Computed values

Q: What does HSE06 give for SiPN3 (Cm)?
A: The calculated band gap is 5.22 eV.

Q: What does r2SCAN give for manganese niobium oxide (MnNbO4) (P21/c)?
A: The net moment is 0.00 μB per atom.

Q: What does PBEsol give for the Cs-Pd-Hg compound CsPd2Hg3 (P6/mmm)?
A: The energy of formation is -0.22 eV per atom.

Q: What does HSE06 give for chalcopyrite copper gallium sulfide?
A: The calculated least direct gap is 2.14 eV.
As measured, CuGaS2 (I-42d) has a band gap of 2.4 eV (chalcopyrite).

Task: estimate the r2SCAN result for calcium palladium silicide (CaPd2Si) (Pnma).
Answer: volume 17.7 Å³ per atom

Q: What does r2SCAN give for lanthanum europium cobalt oxide (LaEuCo2O6) (Pmn21)?
A: The energy of formation is -2.40 eV per atom.

Q: What does r2SCAN+U give for nickel iron fluoride (Ni2Fe3F12) (P2)?
A: The energy of formation is -2.44 eV per atom.

Q: What does r2SCAN give for T′-samarium cuprate (remark: 4f moments left out)?
A: The largest atomic moment is 0.48 μB, the magnetisation is 0.00 T and the lead of parallel spins over the best other order is -47 meV per magnetic atom.
Experiment gives it an ordered moment of 0.37 μB (layered cuprate, for Sm).

Task: estimate the HSE06 result for barium gold oxide (BaAu2O4) (I41/a).
Answer: calculated least direct gap 3.16 eV

Q: What does a learned potential, on a structure that the potential relaxed and DFT didn't give for the Tm-Zr-Al compound Tm3Zr2Al3 (Fmmm)?
A: The volume by a learned potential, on a structure that it relaxed and DFT didn't is 22.61 Å³ per atom, the formation energy by a learned potential, on a structure that it relaxed and DFT didn't is -0.284 eV per atom and the energy above rivals by a learned potential, on a structure that it relaxed and DFT didn't is 105 meV per atom.

Q: What does r2SCAN give for IrSbS (P21/c) (nonmagnetic calculation)?
A: The shear modulus is 88.1 GPa and the Young's modulus is 220 GPa.

Task: estimate the PBE0 result for actinium niobium oxide (AcNbO4) (Cmc21).
Answer: energy of formation -3.27 eV per atom

Task: estimate the r2SCAN+U result for CdNiAlO4 (C2/c).
Answer: calculated least direct gap 0.75 eV

Task: estimate the HSE06 result for pyrochlore gadolinium titanate.
Answer: energy of formation -3.44 eV per atom
Experimentally, it has a formation enthalpy of -3823 kJ/mol (high-temperature oxide melt solution calorimetry).

Q: What does r2SCAN give for the Sr-Pd-Au-Al compound SrPd2AuAl2 (Cmmm)?
A: The density is 7.99 g/cm³, the energy above competing phases is 114 meV/atom and the states at Fermi level is 0.42 per eV per atom.

Task: estimate the r2SCAN+rVV10 result for CuPt-ordered Ga2AsP (R3m).
Answer: volume 21.3 Å³ per atom

Task: estimate the HSE06 result for sodium zinc aluminum selenide (NaZn2AlSe4) (R-3m).
Answer: calculated least direct gap 2.71 eV

Q: What does r2SCAN give for the Li-Y-Sn compound LiYSn (Pnma)?
A: The calculated band gap is 0.00 eV.

Q: What does r2SCAN+D4 give for PSI3 (P21/m)?
A: The net moment is 0.00 μB per atom.

Q: What does r2SCAN give for rhombohedral boron monosulfide?
A: The energy of formation is -0.48 eV per atom.

Task: estimate the r2SCAN+U result for zinc cobalt oxide (ZnCo4O5) (I-4m2).
Answer: largest atomic moment 2.45 μB, magnetisation 0.00 T and lead of parallel spins over the best other order -77 meV per magnetic atom

Q: What does rev-vdW-DF2 give for OsN2Br2 (Fmm2)?
A: The energy of formation is 0.40 eV per atom.

Task: estimate the r2SCAN result for AlSbOF4 (P21).
Answer: density 4.17 g/cm³ and cohesive energy 4.78 eV/atom

Q: What does r2SCAN give for radium lead oxide (Ra2PbO4) (I4/mmm)?
A: The density is 9.16 g/cm³, the energy above competing phases is -34 meV/atom and the cohesive energy is 4.57 eV/atom.